Simulation summary

Compound & Symmetry & Case & experiment & Functional & Volume [Å^3/atom] \\
\hline
triclinic C$_{17}$H$_{22}$B$_{10}$ & P-1 & under an applied pressure of 2 GPa & C17H22B10 (P-1) at ambient pressure: volume = 9.63 Å³/atom (293 K, diffraction) & r²SCAN+D4 & 8 \\
orthorhombic carbon disulfide & Pbcn & under an applied pressure of 2 GPa & - & rVV10 & 22 \\
tetragonal Ni$_2$Al$_3$ & I4/mmm & - & - & r2SCAN meta-GGA & 12 \\
L12 VPt$_3$ & - & +2% isotropic strain within the (001) plane & unstrained VPt3 (Pm-3m): volume = 14.59 Å³/atom (diffraction) & r²SCAN-L & 15 \\
TaNiGe & Pnma & - & - & r2SCAN meta-GGA & 14 \\
orthorhombic SrLi$_2$Pd & Cmcm & - & - & r2SCAN meta-GGA & 24 \\
cubic plutonium dodecaboride & Fm-3m & +2% axial strain in the [001] direction & - & MACE-MPA-0 (machine-learned potential) & 8 \\
monoclinic TiVRh & P2/c & -1.5% isotropic strain within the (001) plane & - & PET-OMAD-S (machine-learned potential) & 14 \\
cubic InAt & Fm-3m & - & - & r2SCAN meta-GGA & 44 \\
tetragonal V$_5$Pd & P4/mmm & +1.6% isotropic strain within the (001) plane & - & CHGNet 0.3.0 (machine-learned potential) & 14 \\
tetragonal tin carbide & P-4m2 & - & - & DFT (PBEsol) & 17 \\
triclinic C$_5$H$_3$BrN$_2$Se$_2$ & P1 & under an applied pressure of 4 GPa & - & HSE06+D3 & 13 \\
SnGe5Se12 & C2 & +2% uniaxial strain along [100] & - & DFT (PBEsol) & 30 \\
Ir4Zn5 & I4/mmm & - & - & DFT (PBEsol) & 14 \\
monoclinic C$_8$H$_8$I$_4$ & P2$_1$/c & +3% axial strain in the [010] direction & - & PET-OMAD-S+D3(BJ) (machine-learned potential) & 14 \\
tetragonal LaMn$_2$GeSi & I4mm & without spin polarization & - & DFT (PBEsol) & 17 \\
AgAlPbTe4 & I-4 & - & - & MACE-MPA-0 (machine-learned potential) & 36 \\
tetragonal Fe$_2$Co$_3$Cu$_3$ & P-4m2 & +1% axial strain in the [110] direction & - & EAM (force field) & 12 \\
B2 TiRu & Pm-3m & - & volume = 14.47 Å³/atom (diffraction) & BEEF-vdW & 15 \\
monoclinic C$_7$F$_5$N & Pc & - & C7F5N (Cmce): volume = 12.91 Å³/atom (180 K, diffraction) & rVV10 & 13 \\
trigonal Y$_3$Zn$_2$Ga & P-3m1 & +0.8% isotropic strain within the (0001) plane & - & r²SCAN+SOC & 23 \\
Mg3La4Ge & P4/mmm & +1% biaxial strain in the (110) plane & - & PET-OMAD-S (machine-learned potential) & 29 \\
rhombohedral Bi$_3$AlO$_6$ & R3 & under an applied pressure of 9 GPa & - & DFT (PBEsol) & 13 \\
rhombohedral FeNiF$_6$ & R-3 & - & - & DFT (PBEsol) & 12 \\